First-principles data

1. O6Sc2SnZn [R3], +1% strain applied along the [0001] axis: r2SCAN meta-GGA theoretical smallest direct gap 3.760 eV
2. CdZn3O4 [P-4m2]: HSE06 hybrid DFT theoretical band gap 1.82 eV; vs experimental value: CdZn3O4 (alloy, P63mc): band gap = 2.46 eV (film, near-band-edge luminescence)
3. CsIrTe2 [P6_3/mmc]: PET-MAD-S 1.6 (machine-learned potential) elastic constant C44 20.56 GPa, Poisson's ratio (Hill average) 0.281, longitudinal speed of sound in a polycrystal 3.074 km/s, transverse speed of sound in a polycrystal 1.698 km/s, elastic Debye temperature 179.1 K
4. Ge2NbW2Zr [P4mm]: DFT (PBEsol) density of states within about 0.2 eV of the Fermi level 0.624 states/eV per atom, Drude plasma energy (mean over directions) 4.309 eV, Drude plasma energy (in the basal plane) 4.752 eV, Drude plasma energy (along c) 3.245 eV, resistivity times mean free path, ρλ (mean over directions) 12.37 10⁻¹⁶ Ω m², resistivity times mean free path, ρλ (in the basal plane) 10.69 10⁻¹⁶ Ω m²
5. HfMoPtS6 [P3m1]: r2SCAN+rVV10 density of states within about 0.2 eV of the Fermi level 0.167 states/eV per atom
6. dhcp palladium, -1.6% strain applied along the [11-20] axis: DFT (PBEsol) (remark: without LO-TO splitting) highest zone-center phonon frequency 230 cm-1
7. zinc gallium oxide (ZnGa2O4) [Cmcm]: r2SCAN meta-GGA formation energy -1.85 eV/atom
8. Ag2MgSnTe4 [I-4]: r2SCAN meta-GGA formation energy -0.39 eV/atom
9. Al5As3GaSb3 [P3m1]: r2SCAN meta-GGA lowest optical phonon at the zone centre (negative if imaginary) 36.71 cm⁻¹, mean lattice thermal conductivity at 300 K 30.18 W/(m K), lattice thermal conductivity across the c axis at 300 K 35.31 W/(m K), mean lattice thermal conductivity at 300 K with a single isotope of each element 30.75 W/(m K)
10. vanadium aluminium carbide MAX phase [P6_3/mmc], uniaxial ε_[11-20] = -3%, ε⊥ = 0: HSE06 hybrid DFT lowest optical phonon at the zone centre (negative if imaginary) 117.9 cm⁻¹
11. B6InTi2 [R-3m]: DFT (PBEsol) lowest optical phonon at the zone centre (negative if imaginary) 163.2 cm⁻¹
12. Ga3InP2Sb2 [P-4m2], under biaxial strain of -3% in the (001) plane, other dimensions fixed: PET-MAD-S 1.6 (machine-learned potential) energy relative to the unstrained cell 20.36 meV/atom, mean in-plane stress, positive in tension -4.505 GPa
13. BaIr2Cu [R3m], -3.6% biaxial strain in the (0001) plane: HSE06 hybrid DFT lowest optical phonon at the zone centre (negative if imaginary) 59.88 cm⁻¹
14. Cu2MgZn3 [P6/mmm]: DFT (PBEsol) phonon-limited resistivity at 300 K 9.3 μΩ cm
15. Au3In [I4/mmm]: HSEsol+SOC density of states within about 0.2 eV of the Fermi level 0.263 states/eV per atom
16. AuBaMg [P-6m2]: revTPSS density of states within about 0.2 eV of the Fermi level 0.653 states/eV per atom, mean Fermi velocity 5.007 10⁵ m/s